How well do first-principles methods describe YAG (Y3Al5O12) (Ia-3d)?

Band gap. Calculations give 4.34 eV with DFT (LDA), 7.42 eV with GW (G0W0 from r2SCAN), 6.75 eV with mTASK, on the r2SCAN structure, 4.63 eV with BLYP, 6.61 eV with B3LYP, 5.10 eV with DFT (r2SCAN), 4.57 eV with DFT-PBE, 6.26 eV with HSE06, on the r2SCAN structure, 4.57 eV with vdW-DF-cx, 7.77 eV with DD-r2SCANH with spin-orbit coupling, on the r2SCAN structure, 7.39 eV with r2SCAN0, 6.26 eV with hybrid DFT (HSE06), 4.51 eV with DFT-PBEsol and 7.05 eV with PBE0. Experiment gives 6.5 eV (garnet, 298 K).

Transverse speed of sound. Calculations give 4.86 km/s with rVV10, 4.82 km/s with DFT-PBEsol, 4.84 km/s with BLYP, 4.85 km/s with vdW-DF3-opt2, 4.99 km/s with r2SCAN+rVV10, 4.8 km/s with DFT-PBE, 4.99 km/s with DFT (r2SCAN), 4.86 km/s with BEEF-vdW, 4.84 km/s with revTPSS, 4.88 km/s with DFT (LDA), 5 km/s with r2SCAN+D3, 5 km/s with r2SCAN+D4, 4.83 km/s with PBE+D3 and 4.75 km/s with RPBE. Experiment gives 4.95 km/s.

Longitudinal speed of sound. Calculations give 8.28 km/s with DFT-PBE, 8.65 km/s with r2SCAN+D4, 8.27 km/s with BLYP, 8.62 km/s with DFT (r2SCAN), 8.39 km/s with rVV10, 8.18 km/s with revPBE, 8.43 km/s with vdW-DF3-opt2, 8.41 km/s with revTPSS, 8.7 km/s with LAK, 8.14 km/s with RPBE, 8.55 km/s with DFT (LDA), 8.35 km/s with revPBE+D3, 8.39 km/s with DFT-PBEsol and 8.41 km/s with optB86b-vdW. Measurements give 8.56 km/s (garnet), 8.6 km/s (garnet, single crystal) and 8.52 km/s (garnet, 298 K, zero-pressure intercept of fit to high-pressure data, sideband fluorescence).

Highest zone-center phonon (calculated without LO-TO splitting). Calculations give 848 cm⁻¹ with vdW-DF3-opt2, 831 cm⁻¹ with PET-OMat, harmonic, on a structure that the potential relaxed and DFT didn't, 883 cm⁻¹ with HSEsol, 875 cm⁻¹ with SCAN, 830 cm⁻¹ with DFT-PBE, 871 cm⁻¹ with PBE0, 818 cm⁻¹ with revPBE, 874 cm⁻¹ with r2SCAN+D4, 871 cm⁻¹ with hybrid DFT (HSE06), 892 cm⁻¹ with r2SCAN0, 847 cm⁻¹ with DFT-PBEsol, 867 cm⁻¹ with DFT (r2SCAN), 868 cm⁻¹ with DFT (LDA) and 845 cm⁻¹ with rev-vdW-DF2. In the lab it is 857 cm⁻¹ (garnet, powder, 300 K, Raman spectroscopy).

Poisson's ratio. Calculations give 0.247 with PBE0, 0.247 with hybrid DFT (HSE06), 0.239 with vdW-DF2, 0.241 with B3LYP, 0.258 with DFT (LDA), 0.249 with r2SCAN+D3, 0.247 with DFT-PBE, 0.243 with BEEF-vdW, 0.251 with rev-vdW-DF2, 0.248 with rVV10, 0.25 with PBE+D3, 0.248 with r2SCANh, 0.248 with DFT (r2SCAN) and 0.254 with DFT-PBEsol. Experiment gives 0.25 (single crystal, 295 K, from measured single-crystal elastic constants).

Shear modulus. Calculations give 112 GPa with DFT (LDA), 106 GPa with DFT-PBEsol, 113 GPa with DFT (r2SCAN), 102 GPa with DFT-PBE, 113 GPa with hybrid DFT (HSE06), 108 GPa with vdW-DF-cx, 116 GPa with HSEsol, 111 GPa with MS2, 113 GPa with PBE0, 104 GPa with BEEF-vdW, 98.9 GPa with revPBE, 104 GPa with rVV10, 117 GPa with HSE06+D3 and 102 GPa with vdW-DF2. Measurements give 114 GPa (single crystal, 295 K, from measured single-crystal elastic constants), 115.7 GPa (ceramic), 113 GPa and 112 GPa (garnet, single crystal, average from measured elastic constants, Brillouin scattering).